Computed values

CoFe₄GeAs₃ (Cm) was studied in r2SCAN meta-GGA, where its calculated bandgap equals 0.00 eV. TiCo₁₆Zn₁₅S₃₂ (P4̄) was studied in r2SCAN meta-GGA, where its calculated bandgap equals 0.34 eV. Ac₂Te₃O₁₂ (P2₁/c) was studied in HSE06 hybrid DFT, where its calculated bandgap equals 3.51 eV. Within r2SCAN meta-GGA, pyrochlore Hf₂Nd₂O₇ (remark: 4f levels left out) is found to have a calculated bandgap of 4.50 eV. In the lab, it shows a band gap of 5.0 eV (single crystal, ultraviolet absorption). Within r2SCANh, Ti₂TaPoP₆O₂₄ (R3) is found to have a calculated bandgap of 1.01 eV. MoCoBa₂O₆ (Fm3̄m) was studied in r2SCAN+U, where its calculated bandgap equals 2.19 eV. Within HSE06 hybrid DFT, V2O5·3H2O (C2) is found to have a calculated bandgap of 3.33 eV. Within HSE06 hybrid DFT, K₁₅O₈ (F4̄3m) is found to have a calculated bandgap of 0.12 eV. TcBTeO₈ (C222₁) was studied in r2SCAN+rVV10, where its calculated bandgap equals 0.28 eV. NiHfGe (F4̄3m) was studied in HSE06 hybrid DFT, where its calculated bandgap equals 0.73 eV. MoScBaNaO₆ (F4̄3m) was studied in r2SCAN meta-GGA, where its calculated bandgap equals 2.03 eV. Within HSE06 hybrid DFT, AgZn2GaTe4 (I-42m) is found to have a calculated bandgap of 1.66 eV.